DFT results

Within PBE, Os4 Pb1 Pt5 in Cmmm is found to have a formation energy of 0.05 eV per atom.
Within r2SCAN+U, Cr1 Cu3 F12 in P2_1/m is found to have a formation energy of -2.01 eV per atom.
Br1 Hg1 Na1 S1 in Pmma was studied in PBE, where its formation energy equals -0.84 eV per atom.
B3 Cr1 V1 in Cmcm (no spin) was studied in r²SCAN, where its formation energy equals -0.63 eV per atom.
Y13Rh4Sb9Te4 in P-1 was studied in r²SCAN, where its formation energy equals -1.31 eV per atom.
Co2 F7 Rb1 in P2/c was studied in r2SCAN+U, where its formation energy equals -2.36 eV per atom.
Within r²SCAN, Fe1 Na1 Se2 in Pmc2_1 is found to have a formation energy of -0.74 eV per atom.
Y3Mg3Co4 in Amm2 was studied in r²SCAN, where its formation energy equals -0.06 eV per atom.
Within r²SCAN, cubic Laves phase GdIr2 is found to have a formation energy of -0.83 eV per atom. As measured, it has a formation enthalpy of -210 kJ/mol (powder, direct synthesis calorimetry).
Br4 Cl1 Cs1 Eu2 in I4/mcm was studied in r2SCAN+rVV10, where its formation energy equals -2.37 eV per atom.
Within PBE, Fe5 Sb4 in P6_3/mmc is found to have a formation energy of 0.06 eV per atom.
Within r²SCAN, Be3 Mn4 Ni3 Si2 in P-6m2 is found to have a formation energy of -0.29 eV per atom.
Within HSE06+D3, Fe2 O5 Sr3 in Immm is found to have a formation energy of -2.46 eV per atom.
Na1 Nb1 S2 in P-6m2 was studied in HSEsol, where its formation energy equals -1.42 eV per atom.
Within r²SCAN, Be7 Ni2 Ti3 in R-3m is found to have a formation energy of -0.29 eV per atom.
K1 Mg1 P1 in P-43m was studied in HSEsol, where its formation energy equals -0.51 eV per atom.
Fe1 Ga1 S3 in P6_3mc was studied in r²SCAN, where its formation energy equals -0.62 eV per atom.
Within r²SCAN, Ca7 N10 Zn2 in I4/mmm is found to have a formation energy of -0.72 eV per atom.
Ag1 F6 Ru1 in P4_2/mcm was studied in PBE, where its formation energy equals -1.61 eV per atom.
Within r2SCAN+rVV10, AgAuS in C2/m is found to have a formation energy of -0.11 eV per atom.
Within vdW-DF3-opt2, I2 La4 Te3 in P-3m1 is found to have a formation energy of -1.55 eV per atom.
α-ThSi2-type LaSi2 was studied in r²SCAN, where its formation energy equals -0.70 eV per atom. In experiments on LaSi2 (I41/amd), the formation enthalpy is -183 kJ/mol (298 K).
Mg1 O4 Re1 in C2/m was studied in r²SCAN, where its formation energy equals -2.18 eV per atom.
Cu1 S1 Tl1 in Pnma was studied in r²SCAN, where its formation energy equals -0.36 eV per atom. In experiments on Cu1 S1 Tl1 (phase not stated), the formation enthalpy is -82.1 kJ/mol (298 K, EMF).
Within r²SCAN, Br6 Cs1 Ru1 in F-43m is found to have a formation energy of -0.77 eV per atom.
chalcopyrite LiGaSe2 was studied in HSE06, where its formation energy equals -1.05 eV per atom.
Ba3Ho4O9 in R32 was studied in PBE, where its formation energy equals -3.19 eV per atom.
Mg1 P2 Rh2 in P3_221 was studied in r²SCAN, where its formation energy equals -0.67 eV per atom.
I2 O6 Pb1 in Aea2 was studied in PBE, where its formation energy equals -0.54 eV per atom. When I2 O6 Pb1 (phase not stated) is measured, the formation enthalpy is -118.4 kcal/mol, or -0.5705 eV/atom (298 K).
NaPF6 in P312 was studied in r²SCAN, where its formation energy equals -2.96 eV per atom.
Within r2SCAN+rVV10, Ag1 K1 N2 O6 in R-3 is found to have a formation energy of -0.69 eV per atom.
Within r²SCAN, Bi2 O5 Se1 in Cmc2_1 is found to have a formation energy of -1.17 eV per atom. In experiments on Bi2 O5 Se1 (Aem2), the formation enthalpy is -884.5 kJ/mol (polycrystal, 298.15 K, decomposition equilibrium).